Computed values

DFT-r2SCAN predicts that Al2PN (space group P-4m2) (at 2 GPa) has a density of states at the Fermi level of 0.051 states/eV per atom.

DFT-HSE06 gives InGa2Al2P5 (space group Imm2) a calculated band gap of 2.19 eV.

SevenNet-l3i5 (machine-learned potential) predicts that K2S2O4ClF (space group Pm) (-1% uniaxial strain along [100]) has an energy relative to the unstrained cell of 0.110 meV/atom and a uniaxial stress, positive in tension of -0.165 GPa.

r2SCANh gives NaCrO2 (space group C2/m) a net magnetic moment of 0.00 μB/atom.

PW91 predicts that Pb2AlTaO6 (space group Fm-3m) has a mean electron effective mass of 0.27 m_e.

DFT-PBE gives CaB6 (space group Pm-3m) (+0.8% isotropic strain within the (110) plane) a volume of 10.3 Å³/atom. Experimentally, unstrained CaB6 (Pm-3m) has a volume of 10.21 Å³/atom (diffraction).

DFT-PBEsol predicts that Ni6HgSn (space group R-3m) has a volume of 12.6 Å³/atom.

PET-OMAD-S (machine-learned potential) predicts that Sc7AlN8 (space group Cmmm) has a shear modulus (Hill average) of 160.6 GPa and a Young's modulus (Hill average) of 380.1 GPa.

DFT-PBE gives InGa2AlO6 (space group Cm) (+1.6% biaxial strain in the (001) plane) a longest distance from Al to its first shell of neighbours of 1.855 Å and a strain normal to the (001) plane of -1.090 %.

LDA (VWN) gives ZrFe6Ge6 (space group P6/mmm) (+2.4% isotropic strain within the (11-20) plane) a net magnetic moment of 0.84 μB/atom.

DFT-r2SCAN predicts that ScTaO4 (space group P-4m2) (P = 3 GPa) has a volume of 10.4 Å³/atom.

SevenNet-l3i5 (machine-learned potential) predicts that CuAu-type InGaP2 has a formation energy of -0.31 eV/atom.

PBE0@PBE predicts that Cs2RbBiF6 (space group Fm-3m) has a calculated smallest direct gap of 7.054 eV.

DFT-PBE predicts that V2TaNbO8 (space group C222) (-3% biaxial strain in the (001) plane) has a volume of 12.1 Å³/atom.

DFT-PBEsol gives MnV2RuO6 (space group R3) a formation energy of -1.83 eV/atom.

DFT-r2SCAN predicts that KCrV2O7 (space group P2/c) has a largest spin moment on one atom of 2.830 μB.

r2SCAN+rVV10 predicts that Sb2Ga3As5 (space group Cm) (remark: doubtful: the cells may differ in a second way, such as a distortion that only some of them made, so their differences needn't come from the stated change) has a calculated band gap of 0.00 eV.

DFT-PBEsol gives TiTa (space group Pm-3m) a density of states within about 0.2 eV of the Fermi level of 2.058 states/eV per atom and a mean Fermi velocity of 3.655 10⁵ m/s.

GFN1-xTB (tight binding) gives CdZnGa4O8 (space group F-43m) (-1.2% isotropic strain within the (110) plane) an energy relative to the unstrained cell of 1.497 meV/atom and a mean in-plane stress, positive in tension of -1.709 GPa.

DFT-PBE gives NiPdGe (space group P-62m) a density of states within about 0.2 eV of the Fermi level of 0.317 states/eV per atom.

SevenNet-l3i5 (machine-learned potential) predicts that Mg2CdZnO4 (space group P4/mmm) (-1.5% isotropic strain within the (001) plane) has an energy relative to the unstrained cell of 4.017 meV/atom and a mean in-plane stress, positive in tension of -4.028 GPa.

DFT (LDA) predicts that PbGe (space group R-3m) has a density of states within about 0.2 eV of the Fermi level of 0.466 states/eV per atom.

PET-OMat-S (machine-learned potential) gives ScIn3C3 (space group P63/mmc) a bulk modulus of 106 GPa.

PBE+U predicts that Sr2MnF6 (space group Cmce) has a volume of 14.6 Å³/atom.